* InAu$_8$Pt (space group Cmmm, No. 65): r2SCAN bulk modulus 156 GPa
* cubic perovskite CaCsCl$_3$: r2SCAN bulk modulus 28 GPa [expt.: bulk modulus = 25.3 GPa (cubic perovskite, 290 K, high-pressure neutron powder diffraction)]
* AuSiAs (space group Cc, No. 9): r2SCAN+rVV10 bulk modulus 92 GPa
* NiAlB$_2$O$_6$ (space group P$\bar{1}$, No. 2): r2SCAN+U bulk modulus 188 GPa
* Sr4Cd3Si5 (space group P-6m2): r2SCAN bulk modulus 49 GPa
* PtZnGa (space group P42/mmc): r2SCAN bulk modulus 128 GPa
* TiZr$_2$O$_3$ (space group P$\bar{6}$2m, No. 189): r2SCAN+U bulk modulus 211 GPa
* YMg2Be3Si3 (space group P-6m2): r2SCAN bulk modulus 78 GPa
* SnAu$_3$Ag (space group P2$_1$/m, No. 11), non-spin-polarized: r2SCAN bulk modulus 107 GPa
* WIrBeB3 (space group Pmc21): r2SCAN bulk modulus 269 GPa
* B2 RhFe: PBE bulk modulus 202 GPa
* VHf$_2$N$_3$ (space group P$\bar{3}$m1, No. 164): r2SCAN bulk modulus 246 GPa